DFT results

At the PET-MAD-S 1.6 (machine-learned potential) level, half-Heusler MgCuSb in F-43m (+1.5% equibiaxial strain in (001), other strain components zero) (remark: without LO-TO splitting) shows an ω_max(Γ) of 205 1/cm.
At the DFT-PBE level, hexagonal MoP in P-6m2 shows an E_f of -0.68 eV atom⁻¹.
According to TPSS, ilmenite NaNbO3 (remark: doubtful: it includes the strain energy of another functional's geometry) has an energy per atom referenced to the Pm-3m structure of -27.23 meV per atom.
According to DFT-PBE, orthorhombic CoNi7Al8 in Pmmm (biaxially strained by +0.5% in the (001) plane) has a longest Ni bond length in the first coordination shell of 2.512 Å and an out-of-plane strain normal to (001) of -0.616 %.
According to PBE+D3(BJ), Nowotny–Juza LiZnAs has an average volume per atom of 16.9 Å³ per atom.
According to DFT-PBE, orthorhombic MgInAlO4 in Imma (remark: doubtful: it includes the strain energy of another functional's geometry) has an E_f of -2.34 eV atom⁻¹.
According to DFT-r2SCAN, cubic AgCuCoSn in F-43m has a total magnetic moment per atom of 0.40 Bohr magnetons per atom.
According to DFT-PBEsol, monoclinic InVSe4 in P21/c (ε_[010] = -1%, uniaxial) has an average volume per atom of 21.0 Å³ per atom.
According to optB88-vdW, monoclinic Ge2SiN4 in Cc has a computed lowest direct band-gap energy E_dir of 2.835 eV.
According to MACE-MPA-0 (machine-learned potential), cubic GaAl3N4 in P-43m (biaxially strained by -2% in the (001) plane) has an average volume per atom of 10.7 Å³ per atom.
At the DFT-PBE level, orthorhombic W2GeSi3 in Amm2 (ε_[100] = +1%, uniaxial) shows an average volume per atom of 14.2 Å³ per atom.
According to PBE+U, monoclinic Gd2RuSn2 in C2/m has an average volume per atom of 25.2 Å³ per atom.
At the rev-vdW-DF2 level, hexagonal W3MoTe8 in P-6m2 (biaxially strained by +3% in the (0001) plane) shows an out-of-plane strain normal to (0001) of -1.489 %.
According to rSCAN, NaScF4 in R-3m has an average volume per atom of 12.0 Å³ per atom. When NaScF4 (P31) is measured, the volume is 12.50 Å³/atom (293 K, diffraction).
At the DFT-PBEsol level, monoclinic GeSiN2O in Cm (biaxially strained by -2.4% in the (001) plane) shows an out-of-plane strain normal to (001) of 1.258 %.
According to DFT (LDA), trigonal MgZn2O3 in P3m1 (biaxially strained by +1.5% in the (0001) plane) has an E_strained − E_unstrained of 3.088 meV per atom and an average in-plane stress (tensile positive) of 2.790 GPa.
At the DFT-PBEsol level, tetragonal Al3Cu in I4/mmm (remark: without LO-TO splitting) shows an ω_max(Γ) of 343 1/cm.
At the PET-MAD-S 1.6+D3(BJ) (machine-learned potential) level, CdTaVO6 in P-1 (P-1 order with 67% unlike pairs) shows a shear modulus (VRH average) of 51.04 GPa, a VRH Young's modulus of 133.2 GPa, a highest zone-center phonon frequency of the computed cell of 875.8 1/cm, a configurational energy (Cm ordering taken as zero) of -7.948 meV per atom, a Voigt-Reuss-Hill Poisson ratio ν_VRH of 0.304 and a longitudinal wave velocity of the polycrystalline aggregate of 5.263 km/s.
According to vdW-DF, orthorhombic Sc2AuZnGe2 in Pmm2 has an average DOS within approximately ±0.2 eV of the Fermi level of 0.528 states/eV per atom.
According to SevenNet-0 (machine-learned potential), tetragonal Cr2PCl in P-4m2 has an E_f of -0.03 eV atom⁻¹.
According to DFT-PBE, rhombohedral ZnIn2SiO6 in R-3 has a ρ of 6.430 g/cm³, a mean nearest-neighbour distance of 1.912 Å, a unit cell dimension a of 5.335 Å, a lattice constant c of 13.17 Å and an average distance from the Si site to its 6 nearest neighbors of 1.823 Å.
At the r2SCAN+D3(BJ) level, In8TeS3Se4 in P3m1 (+1% uniaxial strain along [1-100]) shows an E_strained − E_unstrained of 0.537 meV per atom and a stress along the uniaxial loading direction (positive for tension) of 0.612 GPa.
According to DFT-PBE, monoclinic Pt3Ge in C2/m (under 6 GPa pressure) has an average volume per atom of 15.3 Å³ per atom.
At the DFT-PBEsol level, tetragonal Zn2SSe in P-4m2 (biaxially strained by -2.4% in the (001) plane) shows a low-frequency dielectric constant of 9.5.
At the DFT-r2SCAN level, a sheet of MoTe4Br (-1% uniaxial strain in its plane, at right angles to a shortest lattice vector) (remark: without LO-TO splitting) shows an ω_max(Γ) of 279 1/cm.
According to DFT-PBE, cubic PbSn in Pm-3m has an average volume per atom of 30.1 Å³ per atom.
At the SevenNet-0 (machine-learned potential) level, tetragonal FeGa2Te4 in P-42m (biaxially strained by +3% in the (001) plane) (remark: not the ground state) shows an average volume per atom of 32.0 Å³ per atom.
According to LAK, trigonal RuZr2N3 in P-3m1 has an average DOS within approximately ±0.2 eV of the Fermi level of 0.356 states/eV per atom.
According to PET-OMat-S (machine-learned potential), full-Heusler MnPd2Ge has an average volume per atom of 15.1 Å³ per atom.
At the rSCAN level, monoclinic HfZr2GeO8 in P2/m shows a computed lowest direct band-gap energy E_dir of 2.315 eV.
At the DFT-PBEsol level, monoclinic ZrHfO4 in P2/c shows an average distance from the Hf site to its 6 nearest neighbors of 2.080 Å.
According to DFT-PBEsol, GaP has a one-third of the trace of the high-frequency dielectric tensor of 10.67, a directionally averaged long-wavelength refractive index of 3.267 and a birefringence (n_e − n_o) of 0.000. In experiments on it, the electronic permittivity is 9.1 (optical dielectric constant) and the refractive index is 3.37 (sphalerite).